Simulation summary

## Mn4FeRu3Ni4In4 (P-43m)
HSE06 results
computed energy band gap: 0.00 eV

## Mg$_3$Cu$_2$Cd$_2$P$_4$ (#164)
r²SCAN results
computed energy band gap: 0.00 eV

## BaAs$_2$H$_8$ (#12)
r2SCAN+rVV10 results
computed energy band gap: 1.79 eV

## AgAuZnSiS$_4$ (#82)
evGW0@r2SCAN results
computed energy band gap: 1.99 eV

## CsGeTaS$_5$ (#2)
PBEsol results
computed energy band gap: 0.76 eV
experiment: CsGeTaS5 (triclinic): band gap = 1.99 eV

## triclinic Al2SSeTe (P1), 62% unlike-species pairs, P1 ordering
r2SCAN50 results
computed energy band gap: 4.83 eV

## CrMnAs2 (Pmn21), +1% biaxial strain in the (100) plane, other dimensions held
HSE06 results
remark: doubtful: it relaxed to a cell whose proportions differ from the given one's by over 8%
computed energy band gap: 0.00 eV

## Hf$_5$MoNi$_4$ (#123)
HISS results
computed energy band gap: 0.00 eV

## Mo$_3$Al (#225)
HSE06 results
computed energy band gap: 0.00 eV
experiment: Mo3Al (A15, Pm-3n): band gap = 0 eV (a metal, no gap)

## TaWCo3 (Cc)
GAM results
computed energy band gap: 0.00 eV

## MgCdHg$_2$Se$_4$ (#160)
mBJ results
computed energy band gap: 0.82 eV

## InScZnO$_4$ (#160)
B3LYP results
computed energy band gap: 3.80 eV

## BaAu$_2$GeS$_2$Se$_2$ (#18), lattice parameters set to SrAu$_2$GeS$_2$Se$_2$ values
HSE06 results
computed energy band gap: 1.84 eV

## GaSF (P3m1), at 1 GPa
GW (G₀W₀@r2SCAN) results
computed energy band gap: 5.47 eV

## α-NbO$_2$, under biaxial strain of +0.5% in the (001) plane
PBEsol results
computed energy band gap: 0.36 eV
experiment: unstrained NbO2 (I41/a): band gap = 0.88 eV

## NbTe2 (P63/mmc)
HSE06 results
computed energy band gap: 0.00 eV
experiment: NbTe2 (phase not stated): band gap = 0 eV (metallic, no gap)

## Ti$_3$Pt$_3$Si$_2$Ge (#174)
HSE06 results
computed energy band gap: 0.00 eV

## Fe$_6$GaIn (#123)
LAK results
computed energy band gap: 0.00 eV

## Li$_2$Ge$_2$S$_3$ (#12), lattice parameters set to Li$_2$Ge$_2$Se$_3$ values
HSE06 results
computed energy band gap: 1.60 eV

## beta-BeO, under biaxial strain of +1% in the (100) plane
DD-RSH-CAM results
computed energy band gap: 11.25 eV
experiment: unstrained BeO (P63mc): band gap = 10.59 eV (ground-state structure, not zinc-blende; at Γ)

## hexagonal Mg$_2$Ni
PBEsol results
computed energy band gap: 0.00 eV

## fergusonite LaNbO$_4$ (#15)
HISS results
computed energy band gap: 6.08 eV
experiment: band gap = 4.35 eV (monoclinic fergusonite, powder, UV-vis diffuse reflectance)

## YZrTiNi$_9$ (#160), under biaxial strain of +1% in the (0001) plane
HSE06 results
computed energy band gap: 0.00 eV

## Ta$_3$WTi$_2$C$_6$ (#164), -0.5% [11$\bar{2}$0] uniaxial strain
PBEsol results
computed energy band gap: 0.00 eV